Simulation summary

According to HSEsol, LiZnPTeSe3 [P1] has a calculated band gap of 1.9 eV.

At the GGA-PBEsol level, Hf2ZrTa3N6 [P3m1] shows a formation energy of -1.5 eV per atom.

According to r2SCAN+D3(BJ), a P atom occupying a S lattice site in NbMoS2Se2 [P-6m2] (substitution level 1/8) (remark: doubtful) has a density of states within about 0.4 eV of the Fermi level of 0.400 states/eV per atom.

According to GGA-PBE, a neutral missing Li atom in LiIrAl2 [Fm-3m] (32-atom cell, μi = μi(pure element)) has a formation energy of 0.7 eV.

At the B3LYP level, a 2D sheet of ZnSn3O4 [I4mm] (number of layers: 3) (remark: doubtful) shows an electron affinity of 3.2 eV.

According to LAK, a Sn atom occupying an Al lattice site in ScAlSe3 [P3m1] (substitution level 1/7) has a net spin moment of the cell of 1 μB and a largest spin moment on one atom of 0.180 μB.

At the PET-OMat-S (machine-learned potential) level, InAlPSb [P3m1] shows a lowest optical phonon at the zone centre (negative if imaginary) of 49.62 cm⁻¹.

At the LDA level, an Al atom occupying a Zn lattice site in Be4PdZn [F-43m] (substitution level 1/4) shows a substitution energy of -0.5 eV.

In experiments on CdTe (wurtzite, P63mc), the band gap is 1.53 eV (nanostructure, micro-photoluminescence). At the r2SCAN+D4 level, wurtzite CdTe [P63mc] shows a calculated band gap of 1.3 eV.

Experiment gives LiNbO3 (R3c) a band gap of 4.0 eV (approximate). At the HSE06@PBE level, ferroelectric LiNbO3 [R3c] shows a calculated band gap of 5.5 eV.

According to GGA-PBE, Ti2Fe3Ga [P63/mmc] (remark: doubtful) has a volume of 13 Å³ per atom.

According to MACE-MPA-0 (machine-learned potential), the (11-20) surface of Cd2ZnS2Se [P3m1] (8.3 Å thick) has a surface energy of 0.2 J/m².

At the PET-MAD-S 1.6 (machine-learned potential) level, a neutral missing Te atom (site 5 of 7) in GeBi2Sb2Te7 [P3m1] (36-atom cell, μi = μi(pure element)) (remark: doubtful: it includes the strain energy of another functional's geometry) shows a formation energy of 1.7 eV.

At the r²SCAN level, Si substituting for Ge in Li2PbGeS4 [I-42m] (1 in 4) shows a lattice constant a of 6.503 Å, a lattice constant c of 7.847 Å, a mean distance from the doped site to its 4 nearest neighbours of 2.133 Å and a change in volume per atom of -0.737 %.

According to GGA-PBEsol, a Mn atom occupying an Al lattice site (site 2 of 3) in GaAlN2 [P3m1] (substitution level 1/12) has a net spin moment of the cell of 3.994 μB and a largest spin moment on one atom of 3.436 μB.

At the GGA-PBEsol level, a sheet of Al4PN3 (remark: doubtful) shows a formation energy of -0.5 eV per atom.

According to PET-MAD-S 1.6 (machine-learned potential), the (11-20) surface of NbSiC2 [R3m] (8.0 Å thick) has a surface energy of 2.1 J/m².

According to RPBE, Ca4ZnO5 [I4/m] has a calculated smallest direct gap of 3.302 eV.

At the GGA-PBE level, the (11-20) surface of Al2NP [P3m1] (5.2 Å thick) shows an ionization energy of 5.4 eV.

According to GGA-PBEsol, the (010) surface of HfZrH4 [C2/m] (7.0 Å thick) has a density of states within about 0.2 eV of the Fermi level of 0.333 states/eV per atom.

At the GGA-PBE level, a Ga atom occupying a Sn lattice site (site 1 of 3) in Sn5Ge11 [Pmm2] (substitution level 1/10) shows a density of states within about 0.4 eV of the Fermi level of 0.116 states/eV per atom.

At the PET-OMAD-S (machine-learned potential) level, a Sb atom occupying a P lattice site in Ga2Al2N2AsP [P2] (substitution level 1/4) shows a substitution energy of 1.8 eV.

According to GGA-PBE, a Sb atom occupying a Ni lattice site in CoNiO2 [R-3m] (substitution level 1/7) has a lattice constant a of 2.970 Å, a lattice constant c of 15.30 Å, a mean distance from the doped site to its 6 nearest neighbours of 2.263 Å and a change in volume per atom of 5.102 %.

At the GGA-PBE level, a P atom occupying an O lattice site (site 1 of 4) in ScAlTa2O8 [Imm2] (substitution level 1/24) shows a calculated widest gap near the Fermi level of 0.750 eV and a calculated gap between filled and empty levels of 0.588 eV.